First-principles data

[mBEEF] elemental bismuth-I, +1.6% biaxial strain parallel to (112̄0): calculated E_gap = 0.00 eV [experiment: unstrained Bi (R-3m): smallest direct gap = 0.01 eV (0 K, L-point gap of a semimetal, indirect band overlap)]
[HSE06] Ti₃Ga in Cmcm, using the Ti₃Si cell parameters: calculated E_gap = 0.00 eV
[HSE06] Pb₃Ge₂SeTe₄ in R3m: calculated E_gap = 0.73 eV
[TASK] Pb₂CdSnTe₄ in R3m, +2% [0001] uniaxial strain: calculated E_gap = 0.67 eV
[HISS] MgScSi₂ in P4/mmm: calculated E_gap = 0.00 eV
[DD-r2SCANH] ZnCdAl₂Br₈ in P1, using the ZnCdAl₂Cl₈ cell parameters: calculated E_gap = 4.72 eV
[HISS+SOC] TiTaNb2 in F-43m: calculated E_gap = 0.00 eV
[vdW-DF-C09] IrSCl in P3m1: calculated E_gap = 1.39 eV
[GGA-PBEsol] TiTaMo₃ in Fmm2: calculated E_gap = 0.00 eV
[HSE06] InAlTe₂ in Pnma: calculated E_gap = 0.17 eV
[HSE12s+SOC] ZrW₂C in P6₃/mmc: calculated E_gap = 0.00 eV
[HSE12] Ta₃Rh₅ in Amm2: calculated E_gap = 0.00 eV
[r2SCANh] MgBe₂As₂ in P3̄m1: calculated E_gap = 1.28 eV
[r²SCAN] MgCdSSe in Pmm2, pressure: 0.5 GPa: calculated E_gap = 2.19 eV
[HSE06+D3(BJ)] La₂TeSeCl₂ in Pmm2: calculated E_gap = 2.82 eV
[HSE06] Ba₂P in I4/mmm: calculated E_gap = 0.00 eV
[evGW0@PBEsol] Ga₃BP₃Sb in Amm2: calculated E_gap = 1.41 eV
[HSE06] Ti₂Ta₅Mo in I4/mmm: calculated E_gap = 0.00 eV
[r²SCAN] MgCuVO₄ in Cmcm: calculated E_gap = 1.36 eV
[GGA-PBEsol] YSc2AlO6 in R3: calculated E_gap = 4.36 eV
[revPBE0] MgLu₂GeO₆ in R3, -1.2% biaxial strain parallel to (0001): calculated E_gap = 6.96 eV
[HSEsol] Al₂Ga₂TiO₈ in C2/m: calculated E_gap = 4.42 eV
[MN15-L] GaAl4Sb5 in I-4: calculated E_gap = 1.33 eV [experiment: Al0.8Ga0.2Sb (alloy, F-43m): band gap = 1.49 eV (300 K, cast ingot, p-type 8.6e17 to 2.8e18 cm-3, optical)]
[HSE06] YZr₂N₃ in I4/mmm, -0.5% biaxial strain parallel to (001): calculated E_gap = 0.00 eV
[LC-ωPBE] antifluorite dilithium telluride, -1.5% biaxial (001) strain at constant perpendicular cell length: calculated E_gap = 7.24 eV
[DD-r2SCANH] zinc-blende magnesium telluride: calculated E_gap = 3.93 eV [experiment: band gap = 3.5 eV (quoted in the Experimental column of Table 1)]
[r2SCAN+SOC] TiMo₂SiC₄ in P3m1: calculated E_gap = 0.00 eV
[mBJ] NiS₆F₂ in C2/m: calculated E_gap = 1.84 eV
[optB88-vdW] AgAs₃ in R3̄m: calculated E_gap = 0.00 eV
[GW (G0W0 from HSE06)] Pb₃Sc₄O₉ in R3̄, using the Ba₃Sc₄O₉ cell parameters: calculated E_gap = 3.35 eV
[mBEEF] CaAu₂AgZn₂ in P3̄m1: calculated E_gap = 0.00 eV
[HISS+SOC] VAg₃Cu₂ in P4/mmm (remark: not the ground state; doubtful): calculated E_gap = 0.00 eV